First-principles data

* W2HfMoS4Se4 (Pm), sheet, 2 layers: r2SCAN+rVV10 density of states within about 0.2 eV of the Fermi level 0.360 states/eV per atom
* Ti2C (R-3m): DFT (PBEsol) density of states within about 0.2 eV of the Fermi level 0.629 states/eV per atom, mean Fermi velocity 2.894 10⁵ m/s
* NaTl-type LiZn(111), 10.5 Å slab: DFT (PBEsol) density of states within about 0.2 eV of the Fermi level 0.501 states/eV per atom
* Ni (Fm-3m), (001) surface, 5.3 Å film: DFT (PBE) density of states within about 0.2 eV of the Fermi level 1.650 states/eV per atom, spin polarisation near the Fermi level -77.95 %, largest spin moment on one atom 0.788 μB
* NaFeAs(100) (P4/nmm, no. 129), 9.7 Å slab: SCAN (remark: doubtful) density of states within about 0.2 eV of the Fermi level 0.794 states/eV per atom
* CoCu(001) (P2/m, no. 10), 12.1 Å slab: DFT (PBEsol) density of states within about 0.2 eV of the Fermi level 0.902 states/eV per atom, spin polarisation near the Fermi level -63.03 %, largest spin moment on one atom 1.679 μB
* rutile-type PdF$_2$(001) (P4$_2$/mnm, no. 136), 3.5 Å slab: DFT (PBE) (remark: doubtful) density of states within about 0.2 eV of the Fermi level 0.461 states/eV per atom
* Cu2Sb-type MnAlGe (P4/nmm): DFT (PBEsol) density of states within about 0.2 eV of the Fermi level 0.564 states/eV per atom, spin polarisation near the Fermi level -37.52 %, largest spin moment on one atom 1.808 μB; vs observed: ordered moment = 1.4 μB (powder, for Mn, neutron diffraction)
* rock-salt ScS(110) (Fm$\bar{3}$m, no. 225), 10.9 Å slab: DFT (PBE) density of states within about 0.2 eV of the Fermi level 0.478 states/eV per atom
* Cu$_2$STe (P4mm, no. 99): optB86b-vdW density of states within about 0.2 eV of the Fermi level 0.593 states/eV per atom, mean Fermi velocity 4.540 10⁵ m/s
* NbGeSb (P4/nmm, no. 129): PW91 density of states within about 0.2 eV of the Fermi level 0.261 states/eV per atom
* ZrSeTe (P3m1, no. 156): PBE+D3(BJ) density of states within about 0.2 eV of the Fermi level 0.266 states/eV per atom
* GeSiC (P3m1), (11-20) surface, 5.0 Å film: DFT (PBEsol) density of states within about 0.2 eV of the Fermi level 0.455 states/eV per atom
* FeNiF$_4$(010) (Cmmm, no. 65), 10.1 Å slab: DFT (PBEsol) density of states within about 0.2 eV of the Fermi level 0.840 states/eV per atom, spin polarisation near the Fermi level -100 %, largest spin moment on one atom 3.786 μB
* HfTa3 (Cmmm): DFT-LDA density of states within about 0.2 eV of the Fermi level 1.481 states/eV per atom
* rutile VO$_2$(100) (P4$_2$/mnm, no. 136), 9.1 Å slab: DFT (PBE) density of states within about 0.2 eV of the Fermi level 0.385 states/eV per atom, spin polarisation near the Fermi level 98.92 %, largest spin moment on one atom 1.343 μB
* Au(111), 11.8 Å slab: MS2 density of states within about 0.2 eV of the Fermi level 0.298 states/eV per atom
* WGe2 (I4/mmm), (100) surface, 6.7 Å film: r2SCAN+rVV10 density of states within about 0.2 eV of the Fermi level 0.728 states/eV per atom
* TiVO4 (Cmmm), (010) surface, 13.1 Å film: DFT (PBEsol) density of states within about 0.2 eV of the Fermi level 0.381 states/eV per atom, spin polarisation near the Fermi level 99.93 %, largest spin moment on one atom 1.053 μB
* PdNiSi$_2$(010) (Pmn2$_1$, no. 31), 16.1 Å slab: DFT-LDA density of states within about 0.2 eV of the Fermi level 0.396 states/eV per atom
* TiWGe2Si2 (C2), (100) surface, 8.3 Å film: DFT-LDA density of states within about 0.2 eV of the Fermi level 0.557 states/eV per atom
* NiCuSi(110) (F$\bar{4}$3m, no. 216), 9.5 Å slab: DFT (PBE) density of states within about 0.2 eV of the Fermi level 0.473 states/eV per atom
* SnSTe (P3m1, no. 156), two-dimensional crystal, 2 ML: r2SCAN+rVV10 density of states within about 0.2 eV of the Fermi level 0.259 states/eV per atom
* Cu$_3$Zn (Pmmm, no. 47): DFT (PBE) density of states within about 0.2 eV of the Fermi level 0.297 states/eV per atom
* RuIrSi$_2$, (110)-oriented film, approximately 15 Å thick: rev-vdW-DF2 density of states within about 0.2 eV of the Fermi level 0.462 states/eV per atom
* Ti$_2$NbN$_3$(001) (I4/mmm, no. 139), 6.4 Å slab: DFT (PBE) density of states within about 0.2 eV of the Fermi level 0.340 states/eV per atom
* FeB(001) (Cmcm, no. 63), 4.4 Å slab: DFT (PBE) density of states within about 0.2 eV of the Fermi level 0.854 states/eV per atom, spin polarisation near the Fermi level -49.30 %, largest spin moment on one atom 1.681 μB
* CrB-type BaPb: RPBE+D3 density of states within about 0.2 eV of the Fermi level 0.419 states/eV per atom
* Ta$_2$CN(100) (Imm2, no. 44), 7.4 Å slab: r2SCAN+SOC density of states within about 0.2 eV of the Fermi level 0.511 states/eV per atom
* AgAl$_5$(100) (C2/m, no. 12), 14.0 Å slab: DFT (r2SCAN) density of states within about 0.2 eV of the Fermi level 0.369 states/eV per atom
* VSi(010) (Amm2, no. 38), 7.5 Å slab: revPBE density of states within about 0.2 eV of the Fermi level 0.698 states/eV per atom
* TiTa2N3 (I4/mmm), (001) surface, 6.5 Å film: vdW-DF-cx density of states within about 0.2 eV of the Fermi level 0.662 states/eV per atom